DFT results

| crystal | space group | case | functional | remark | result | experiment |
|---|---|---|---|---|---|---|
| vanadium monoxide (VO) | #166 | -0.5% uniaxial deformation along [0001] | PBE | - | a-axis length 3.187 Å; unit cell dimension c 6.562 Å; ρ 5.777 g/cm^3; mean nearest-neighbour distance 2.141 Å; smallest first-neighbour distance of oxygen 2.141 Å; maximum first-shell bond length around oxygen 2.141 Å | unstrained VO (Fm-3m): density = 5.76 g/cm³ (288 to 298 K) |
| Ge₂O₃ | #14 | - | HSE06@PBE | - | calculated band-gap energy 2.8 eV | - |
| molybdenum disulfide (MoS₂) | - | 2D sheet, uniaxial strain εyy = +0.8%, y in-plane and ⊥ shortest lattice vector | PBE | - | mean nearest-neighbour distance 2.413 Å; thickness between the outermost atoms 3.121 Å; smallest first-neighbour distance of molybdenum 2.413 Å; maximum first-shell bond length around molybdenum 2.420 Å; in-plane strain perpendicular to the loading direction -0.193 % | - |
| PbHg₅Se₆ | #156 | - | PW91 | doubtful: it includes the strain energy of another functional's geometry | formation energy -0.3 eV per atom | - |
| Zn₂Cd₃Sn₃O₈ | #99 | at p = 3 GPa | r2SCAN+rVV10 | - | electronic DOS in a window of about ±0.4 eV centered on the Fermi energy 0.217 states/eV per atom | - |
| RuNbO4 | Cmmm | - | MACE-MPA-0 (machine-learned potential) | - | frequency of the lowest Γ-point optical mode (negative values denote imaginary frequencies) -98.76 cm⁻¹ | - |
| W3TaS4Se4 | P3m1 | +1.6% biaxial strain in the (0001) plane | PBE+D3(BJ) | - | ε⊥ (normal to the (0001) plane) -0.482 % | - |
| Pb₂HfTiO₆ | #99 | - | PBEsol | - | longitudinal sound velocity vl (polycrystalline) 4.633 km s⁻¹; aggregate shear-wave velocity VS 2.345 km s⁻¹; elastic Debye temperature θD 330.5 K | - |
| Ga₂B₂N₃As | #25 | at p = 4 GPa | rev-vdW-DF2 | - | mh* (harmonic average over directions) 0.949 m0 | - |
| MoWS₂Te₂ | - | 2D sheet | r²SCAN | - | mean nearest-neighbour distance 2.518 Å; thickness between the outermost atoms 3.361 Å; a-axis length 3.366 Å; b-axis lattice constant 5.833 Å; average distance from the Mo site to its 3 nearest neighbors 2.445 Å | - |
| AlP | F-43m | on the lattice of AlAs | GW (G0W0 from PBE) | - | calculated band-gap energy 2.5 eV | unstrained AlP (zincblende, F-43m): band gap = 2.41 eV (298 K, indirect) |
| magnesium silicon nitride (MgSiN₂) | #187 | - | PBEsol | - | electronic DOS in a window of about ±0.2 eV centered on the Fermi energy 0.628 states/eV per atom; Fermi velocity averaged over the Fermi surface 2.107 10⁵ m/s | - |
| Sn₅C₄Ge | #156 | - | PBEsol | - | electronic DOS in a window of about ±0.2 eV centered on the Fermi energy 0.348 states/eV per atom | - |
| CuInW₂O₈ | #3 | - | PBEsol | - | ρ 8.115 g/cm^3; mean nearest-neighbour distance 1.899 Å; a-axis length 4.779 Å; b-axis lattice constant 5.789 Å; unit cell dimension c 4.986 Å; lattice parameter β (conventional cell) 91.21 degrees | - |
| SrZrNi₄P₄ | #12 | - | PBE | - | electronic DOS in a window of about ±0.2 eV centered on the Fermi energy 0.327 states/eV per atom | - |
| CdZnSSe | #156 | -0.8% uniaxial deformation along [0001] | PBEsol | without LO-TO splitting | highest phonon wavenumber at q = 0 (without LO–TO splitting) 281 cm⁻¹ | - |
| LiMnRhF₆ | #102 | - | PBE+U | - | average volume per atom 12 Å³/atom | - |
| NbW₂Al₆ | #21 | - | PET-MAD-S 1.6 (machine-learned potential) | - | formation energy -0.1 eV per atom | - |
| Gd2TiN3 | Immm | -1% biaxial strain in the (100) plane | PBEsol | - | electronic DOS in a window of about ±0.2 eV centered on the Fermi energy 0.287 states/eV per atom; spin polarisation of the electronic states near the Fermi level -28.23 %; highest spin moment of any atom 6.750 μB; strain energy per atom 3.343 meV/atom; average in-plane stress (σxx + σyy)/2 (tensile > 0) -4.075 GPa | - |
| HZO (HfZrO₄) | #115 | -0.8% (001) biaxial strain | r²SCAN | - | strain energy per atom 2.852 meV/atom; average in-plane stress (σxx + σyy)/2 (tensile > 0) -4.926 GPa | - |
| Sr₂InTaO₆ | #87 | - | PBEsol | - | average volume per atom 13 Å³/atom | volume = 13.68 Å³/atom (diffraction) |
| GaTaCl8 | P2 | - | PET-OMat-S+D3(BJ) (machine-learned potential) | - | Voigt–Reuss–Hill shear modulus 4.29 GPa; modulus of elasticity (Hill average) 10.77 GPa; isotropic Poisson ratio (VRH) 0.254 | - |
| InS | - | sheet, +1.5% uniaxial strain in its plane, at right angles to a shortest lattice vector | rev-vdW-DF2 | - | frequency of the lowest Γ-point optical mode (negative values denote imaginary frequencies) 45.83 cm⁻¹ | - |
| sodium niobate (NaNbO₃) | #161 | - | PBE | - | ρ 4.420 g/cm^3; mean nearest-neighbour distance 2.001 Å; a-axis length 5.541 Å; unit cell dimension c 13.90 Å; average distance from the Na site to its 6 nearest neighbors 2.495 Å | a = 5.481, c = 13.685 Å (12 K, neutron powder diffraction); NaNbO3 (orthorhombic, Pbcm): density = 4.55 g/cm³ |
| LaY₃Al₈ | #122 | - | PET-OMat-S (machine-learned potential) | - | formation energy -0.5 eV per atom | - |
| Pb4SnTe5 | R-3m | - | HSE06 | - | calculated band-gap energy 0.9 eV | Pb0.8Sn0.2Te (alloy, Fm-3m): band gap = 0.21 eV (300 K, p-type, near-surface region, from extrapolation of capacitance curve, electrolyte capacitance-voltage) |
| Bi₂Te₂Se | - | 2D sheet | r²SCAN | - | ionisation energy 5.7 eV | - |
| B₂NP | #187 | - | rev-vdW-DF2 | - | ρ 2.269 g/cm^3; mean nearest-neighbour distance 1.687 Å; a-axis length 2.921 Å; unit cell dimension c 6.594 Å; average distance from the P site to its 3 nearest neighbors 1.687 Å | - |
| SnGe₂SiO₈ | #5 | -3% (100) biaxial strain | PBE | - | calculated band-gap energy 2.9 eV | - |
| Eu₃In₄Ge | #140 | - | PBE+U | - | formation energy -0.4 eV per atom | - |
| IrCu | #187 | +0.75% (0001) biaxial strain | PBE | without LO-TO splitting | highest phonon wavenumber at q = 0 (without LO–TO splitting) 248 cm⁻¹ | - |
| Zr2VRu3Si3 | Amm2 | -1% biaxial strain in the (001) plane | PBEsol | - | electronic DOS in a window of about ±0.2 eV centered on the Fermi energy 0.638 states/eV per atom; spin polarisation of the electronic states near the Fermi level 8.86 %; highest spin moment of any atom 0.724 μB; strain energy per atom 3.821 meV/atom; average in-plane stress (σxx + σyy)/2 (tensile > 0) -3.661 GPa | - |